Calculated properties

Within PBE, CdTe (P63/mmc, #194) is found to have a V/N of 29.1 Å³/atom. In experiments on CdTe (F-43m), the volume is 34.01 Å³/atom (diffraction).
Within PET-OMAD-S (machine-learned potential), Cd2HgS2Se (P3m1, #156) (+1.6% (0001) biaxial strain) is found to have an E_strain of 3.620 meV/atom and a half-trace of the in-plane stress tensor (compression negative) of 1.414 GPa.
Within r²SCAN+D3(BJ), Bi5SbSe2Te7 (P3m1, #156) (-0.5% (0001) biaxial strain) is found to have a lattice strain Δd/d_0 of the (0001) planes of 0.565 %.
Ga2AlAs3 (Imm2, #44) (+0.75% (001) biaxial strain) was studied in r2SCAN, where its V/N equals 23.0 Å³/atom.
Na2FeO4 (Cmcm, #63) (spin polarisation off) was studied in HSE06 (remark: doubtful: the step to a band edge, which was taken from another method's bands, may not hold here), where its computed band gap equals 0.94 eV.
Sc5TiN6 (P-3m1) was studied in AM05 (remark: doubtful: it includes the strain energy of another functional's geometry), where its ΔE_f equals -2.19 eV/atom.
CePdGa6 (P4/mmm, #123) was studied in PBE, where its net magnetization equals 0.08 μ_B/atom. In the lab, CePdGa6 (P4/mmm) shows a saturation moment per atom of 0.1375 μB (layered tetragonal, single crystal, in a saturating field, 2 K, SQUID magnetization).
Within HSE06@PBE, AlGa2N3 (Cmc21) (+3.6% uniaxial strain along [010], other dimensions held) is found to have a computed minimum direct energy gap of 3.652 eV. Measurements on AlGa2N3 (alloy, P63mc) find a band gap of 4.09 eV (film, photoluminescence peak).
CsPbI3 (Amm2, #38) was studied in PBEsol, where its computed minimum direct energy gap equals 1.330 eV.
Within revPBE, Ag2PbO2 (C2/c, #15) is found to have a V/N of 19.5 Å³/atom. In experiments on it, the volume is 17.34 Å³/atom (diffraction).
Ga4AlP4As (Imm2, #44) (+1.6% (001) biaxial strain) was studied in PBEsol, where its cell parameter a equals 3.944 Å, its unit-cell parameter b equals 3.944 Å, its unit-cell parameter c equals 26.99 Å, its mass per unit volume equals 3.993 g/cm^3, its average nearest-neighbor distance ⟨d_NN⟩ equals 2.383 Å and its shortest bond length from Al to its first coordination sphere equals 2.381 Å.
Within PET-OMAD-S (machine-learned potential), Si3Sb4 (P63/m, #176) (uniaxial strain ε = +3% along [1-100]) is found to have a V/N of 31.4 Å³/atom.
Within PBE, RbAgBr2 (P-3m1, #164) is found to have a V/N of 32.4 Å³/atom.
Within SevenNet-l3i5 (machine-learned potential), HfSn3O8 (I-42m, #121) is found to have a V/N of 11.8 Å³/atom.
Within PET-OMat-S+D3(BJ) (machine-learned potential), MoSSe (P3m1, #156) is found to have a V/N of 18.5 Å³/atom.
SnPb2C3 (Imm2) was studied in PBE, where its computed band gap equals 0.00 eV.